revPBE0 gives YTaN2O in Pmc21 a theoretical lowest direct bandgap of 4.562 eV. In experiments on YTaN2O (alloy, Pnma), the band gap is 2.1 eV (diffuse reflectance).
DFT-r2SCAN gives Rb2SBr4 in I4/mmm (+1.5% shear strain between [100] and [001]) (remark: doubtful) an effective mass of electrons of 0.72 m₀.
r2SCAN+D3(BJ) gives ordered HfS1.2Te0.8 in P3m1 an E_form of -1.5 eV atom⁻¹.
DFT-HSE06 predicts that alpha-bismuth(III) oxide ((001) plane strained biaxially by +4.5%) has a theoretical lowest direct bandgap of 3.619 eV. Experimentally, unstrained Bi2O3 (β, tetragonal, P-421c) has a band gap of 2.58 eV.
DFT-r2SCAN gives Hf3Zr3PtSb2 in P-62m ((11-20) plane strained biaxially by +1%) a perpendicular strain ε⊥ along the (11-20) normal of -0.779 %.
PET-MAD-S 1.6 (machine-learned potential) predicts that BaNbP2 in R-3m (remark: without LO-TO splitting) has a highest phonon wavenumber at q = 0 (without LO–TO splitting) of 345 1/cm.
TPSS predicts that K2PdNiH6 in P-3m1 has a near-Fermi-level density of states (DOS, window half-width ≈ 0.2 eV) of 0.067 states/eV per atom.
evGW0@r2SCAN gives BaK2GeSSe3 in P1 a theoretical electronic band gap of 3.9 eV.